Computed values

| Compound | Symmetry | Case | Functional | Result | expt. |
|---|---|---|---|---|---|
| KCo$_{2}$Sb$_{2}$ | #139 | - | r2SCAN | maximum magnetic moment on an individual atom 1.61 μB; magnetization 0.00 T; abs(P(E$_{F}$)) 0.0 %; energetic preference for ferromagnetism over the lowest-lying alternative ordering -66 meV per magnetic atom | - |
| Ni$_{3}$Sn$_{4}$ | #12 | - | PBE | mean atomic volume 18 A^3/atom | volume 17.86 Å³/atom (diffraction) |
| NaV2O5 | Pmmn | - | r2SCAN | mean atomic volume 12 A^3/atom | volume 12.12 Å³/atom (diffraction) |
| LiAuIn$_{2}$Te$_{4}$ | #82 | - | HSE06 | calculated minimum direct energy gap 1.18 eV | - |
| Sr2FeO4 | I4/mmm | - | r2SCAN+U | enthalpy of formation -2.5 eV per atom | - |
| RbAlGe$_{2}$O$_{6}$ | #5 | - | r2SCAN+rVV10 | mean atomic volume 17 A^3/atom | - |
| Ba$_{3}$In$_{3}$Ge$_{20}$ | #131 | - | r2SCAN | magnetic moment per atom 0.0 Bohr magnetons per atom | - |
| KWSbO$_{6}$ | #2 | gap: HSE06 | the Bethe-Salpeter equation (on r2SCAN's bands, from HSE06's gap) | first optically allowed excitonic transition energy (using the HSE06 bandgap) 3.90 eV | - |
| Cs$_{2}$HgFe(CN)$_{6}$ | #225 | - | r2SCAN+rVV10 | ρ$_{calc}$ 3.61 g/cc; E$_{compound}$ − E$_{competing}$ phases 177 meV/atom; atomization energy per atom 5.18 eV per atom | - |
| RbCuCrF$_{6}$ | #62 | - | r2SCAN+rVV10 | mean atomic volume 14 A^3/atom | - |
| CaLa$_{3}$Co$_{4}$O$_{12}$ | #204 | double counting: following, kelvin: 600 | PBEsol+DMFT at 600 K | share of the density of states projected onto magnetic ions at the poorer gap edge in dynamical mean-field theory (0 if there is no gap or a wide band sets it) 0.0 % | - |
| Lu$_{2}$PdAl | #225 | - | r2SCAN | magnetic moment per atom 0.0 Bohr magnetons per atom | - |
| BaMnBeAs$_{2}$ | #129 | transition: Néel | r2SCAN linear response | Weiss constant θ from linear-response J$_{ij}$ -2616 K | - |
| Y$_{4}$Se$_{5}$S | #26 | - | r2SCAN | enthalpy of formation -2.2 eV per atom | - |
| Be4OI6 | R3 | - | G0W0 from r2SCAN (with r2SCAN's spin-orbit coupling added) | calculated direct bandgap E$_{g}$,dir (G0W0 with SOC) 5.45 eV; calculated E$_{g}$,dir − E$_{g}$ (G0W0+SOC) 0.00 eV | - |
| Mn$_{2}$FeSn | #11 | - | PBE | mean atomic volume 14 A^3/atom | - |